Mn2MoSi (space group Fm-3m)
functional: r2SCAN
rigidity modulus: 140 GPa
Young's modulus: 361 GPa

In5Ge3 (space group P-3m1)
functional: PBEsol
atomic volume: 26 Å³ per atom

PdSiS3 (space group Pmma)
functional: rev-vdW-DF2
mass per unit volume: 3.72 g/cm^3
energy relative to competing phases: 20 meV/atom

Ba₃FeN₄Ti (space group C2/c)
functional: r2SCAN
E_f: -1.1 eV/atom

Ag2Be2SnS5 (space group P21)
functional: r²SCAN+rVV10
energy relative to competing phases: 65 meV/atom
cohesive energy: 3.93 eV/atom

GeNb2O6 (space group Cc), no spin
functional: r2SCAN
calculated smallest direct gap: 2.12 eV

PdPt₉ (space group P4/m), (100) surface plane
functional: r2SCAN
vacuum work function: 5.3 eV

AlBe₃N₃ (space group P6₃/mmc)
functional: AFQMC on cohesion (against r²SCAN)
change in cohesive energy on going from DFT to auxiliary-field QMC: -0.07 eV/atom

GeTaN3 (space group R-3)
functional: r2SCAN
mass per unit volume: 9.22 g/cm^3
energy relative to competing phases: 263 meV/atom
cohesive energy: 5.73 eV/atom

Pr2Co2In (space group I41/amd)
functional: r2SCAN
mass per unit volume: 7.36 g/cm^3
energy relative to competing phases: 72 meV/atom
DOS at the Fermi level: 0.73 per eV per atom

AuInGa2O6 (space group C2/m)
functional: r2SCAN
total magnetic moment per atom: 0.0 μB/atom

C₃OsRe₄W (space group P-6m2)
functional: HSE06
calculated energy gap: 0.0 eV

B₂₂Ir₂Os₃V₉ (space group P-6m2)
functional: r2SCAN
atomic volume: 9 Å³ per atom

F₃Li₆Mn₂O₅ (space group C2/m)
functional: r²SCAN+U
rigidity modulus: 78 GPa
Young's modulus: 188 GPa

Cu₃NiO₄ (space group P4/mmm)
functional: r²SCAN+U
maximum local magnetic moment: 1.64 μ_B
spontaneous magnetization: 0.00 T
unsigned degree of spin polarisation at EF: 0.00 %

LaGeNbSe5 (space group P4/nmm)
functional: r²SCAN+rVV10
E_f: -0.8 eV/atom

Co2NiB2 (space group Cmmm)
functional: r2SCAN
bulk elastic modulus: 253 GPa

O₃Ti₂ (space group Immm)
functional: HSE06
E_f: -3.1 eV/atom
lab value: O3Ti2 (trigonal, R-3c): formation enthalpy = -1521 kJ/mol (298 K)

BBiMnY₂ (space group P4/mmm)
functional: r²SCAN+rVV10
mass per unit volume: 6.72 g/cm^3
energy relative to competing phases: 110 meV/atom
cohesive energy: 4.78 eV/atom
DOS at the Fermi level: 0.54 per eV per atom

Al₂GeSiTe₆ (space group P-1)
functional: r²SCAN+rVV10
E_f: -0.3 eV/atom

orthorhombic CoTe₂ (space group Pnnm), reaction: uptake_S
functional: the RPA on a reaction (on r²SCAN's orbitals)
energy released on reaction with solid S (RPA): 0.43 eV per S atom

delta-TiH2 (space group Fm-3m)
functional: r2SCAN
atomic volume: 7 Å³ per atom
lab value: volume = 7.42 Å³/atom (diffraction)

BiNb2O7 (space group P63/mmc)
functional: r²SCAN+rVV10
mass per unit volume: 5.83 g/cm^3
energy relative to competing phases: 236 meV/atom
cohesive energy: 5.81 eV/atom
DOS at the Fermi level: 0.06 per eV per atom

As₂Ba₃GaLiO₅Sc₂ (space group I-4m2)
functional: r²SCANh
total magnetic moment per atom: 0.0 μB/atom

Li2Fe2Ru2O9 (space group Pbcn)
functional: r2SCAN
bulk elastic modulus: 165 GPa

HgFeO3 (space group R-3c)
functional: r2SCAN
E_f: -0.9 eV/atom

Al₃Pt₂Si (space group R3m)
functional: r2SCAN
E_f: -0.9 eV/atom

C₃LuMnVY (space group Cm), double counting: fixed, bands: r2scan, kelvin: 600
functional: r²SCAN+DMFT at 600 K with a fixed double counting
minimum of the magnetic-ion character at the VBM and at the CBM (DMFT, 0 if gapless or if the gap is set by a wide band): 0.00 %

BaIn₂Se₆Zr (space group C2)
functional: r2SCAN
E_f: -1.3 eV/atom

GaHf₃In₂ (space group Pmm2)
functional: r2SCAN
atomic volume: 20 Å³ per atom

Ba₃K₅Mo₄Nb₄O₂₄ (space group C2)
functional: r2SCAN
E_f: -2.7 eV/atom

LiV2O4 (space group Fd-3m), bands: r2scan, kelvin: 600
functional: r²SCAN+DMFT on the frontier bands at 600 K
instantaneous local magnetic moment along one axis from DMFT on the frontier bands: 1.45 μ_B